DFT results

With r²SCAN+SOC, we obtain for strontium silver silicide (SrAgSi) (P63/mmc, No. 194) a mean atomic volume of 25.2 Å³/atom.
Calculations on tetragonal Heusler Rh2FeSb with hybrid DFT (HSE06) yield a mean atomic volume of 14.9 Å³/atom.
When unstrained SiO2 (P3221) is measured, the volume is 12.56 Å³/atom (diffraction). With Vashishta (force field), we obtain for SiO2 (P21/c, No. 14) (biaxial ε∥ = +0.75%, (100) plane) a mean atomic volume of 14.1 Å³/atom.
Calculations on niobium vanadium carbide (NbV2C) (Cmcm, No. 63) with r²SCAN+SOC yield a mean atomic volume of 11.8 Å³/atom.
Calculations on titanium tungsten carbide (Ti2W2C3) (C2/m, No. 12) with hybrid DFT (HSE06) yield a mean atomic volume of 11.1 Å³/atom.
Calculations on strontium aluminum niobium oxide (Sr2AlNbO6) (I4/m, No. 87) (ε_[110] = +1.2%, uniaxial) with MACE-MPA-0+D3(BJ) (machine-learned potential) yield a mean atomic volume of 12.0 Å³/atom.
Calculations on zinc mercury oxide (ZnHgO2) (R-3m, No. 166) with hybrid DFT (HSE06) yield a mean atomic volume of 13.7 Å³/atom.
With DFT (r2SCAN), we obtain for Cd3STe2 (C2, No. 5) a mean atomic volume of 28.3 Å³/atom.